{"formula": "Br2 Ge1 La4 S2 Te1", "sg": "R3m", "xc": "r²SCAN+D4", "average volume per atom [Å3/atom]": 32}
{"formula": "NaLuSe2", "sg": "P-3m1", "xc": "r²SCAN+rVV10", "average volume per atom [Å3/atom]": 24}
{"formula": "C1 Sc2 Ti2", "sg": "P-3m1", "xc": "r²SCAN", "average volume per atom [Å3/atom]": 17}
{"formula": "ordered Ga1.5Al0.5O3", "sg": "Cm", "measured": "Ga1.5Al0.5O3 (alloy, monoclinic beta, C2/m): band gap = 5.15 eV (film, XPS energy loss onset)", "xc": "r²SCANh", "theoretical minimum vertical gap between the valence and conduction bands [eV]": 4.52, "ρ_calc [g/cm^3]": 5.47, "decomposition energy (negative if stable) [meV/atom]": 5}
{"formula": "Br4 Cl1 K1 Pd2", "sg": "Cc", "xc": "r²SCAN+rVV10", "ρ_calc [g/cm^3]": 4.46, "decomposition energy (negative if stable) [meV/atom]": 50, "E_coh [eV per atom]": 2.96}
{"formula": "Bi1 Cd1 F6 Tl1", "sg": "P-6", "xc": "HSE06", "theoretical electronic band gap [eV]": 4.0}
{"formula": "Cl1 F4 Rb1 Tc1", "sg": "Ima2", "xc": "r²SCAN", "maximum atomic magnetic moment μ_max [μ_B]": 1.64, "net magnetization [T]": 0.00, "energy gain of the FM state over the most stable alternative spin configuration [meV per magnetic atom]": -8}
{"formula": "Cu2 Fe2 Mn2 Pb1 S7", "sg": "C2", "xc": "r²SCAN", "ρ_calc [g/cm^3]": 4.52, "decomposition energy (negative if stable) [meV/atom]": 65, "E_coh [eV per atom]": 4.02}
{"formula": "Ca4 Gd1 Mg4", "sg": "I4/mmm", "xc": "PBE", "average volume per atom [Å3/atom]": 32}
{"formula": "Au1 Fe1 Se2", "sg": "Pna2_1", "xc": "r²SCAN", "total magnetic moment per atom [Bohr magnetons per atom]": 0.0}
{"formula": "Al1 F6 Li1 Rb2", "sg": "Fm-3m", "xc": "r²SCAN, from the elastic constants", "longitudinal sound velocity vl (polycrystalline average) [km/s]": 4.34, "polycrystalline transverse sound velocity [km/s]": 2.12, "Debye temperature (TD) derived from the elastic tensor [K]": 270}
{"formula": "O4 Th1 Ti1", "sg": "P2/c", "xc": "HSE06", "theoretical minimum vertical gap between the valence and conduction bands [eV]": 4.83}
{"formula": "Mn3Ge2Te6", "sg": "P-31c", "xc": "r²SCAN", "total magnetic moment per atom [Bohr magnetons per atom]": 0.5}
{"formula": "CsTlY2Se4", "sg": "P2/m", "xc": "r²SCAN+rVV10", "average volume per atom [Å3/atom]": 30}
{"formula": "BaLaNiRuO6", "sg": "Cm", "xc": "r²SCAN+U", "formation energy per atom [eV per atom]": -2.4}
{"formula": "Br1 I2 La1", "sg": "P-1", "xc": "HSE06", "theoretical minimum vertical gap between the valence and conduction bands [eV]": 3.52}